GFN1-xTB (tight binding) run on fluorite-type cobalt disilicide (No. 225), at 4.5 GPa finished: mean atomic volume = 13.3 Å3/atom; vs experiment: CoSi2 (Fm-3m) at ambient pressure: volume = 12.87 Å³/atom (diffraction)
DFT (PBEsol) run on SnSi2 (No. 156) finished: mean atomic volume = 24.5 Å3/atom
EAM (force field) run on AuPd (No. 166), +2.25% biaxial strain in the (0001) plane finished: mean atomic volume = 16.2 Å3/atom
DFT (PBE) run on TaSi3C2Ge2 (No. 156), at 12 GPa finished: mean atomic volume = 13.8 Å3/atom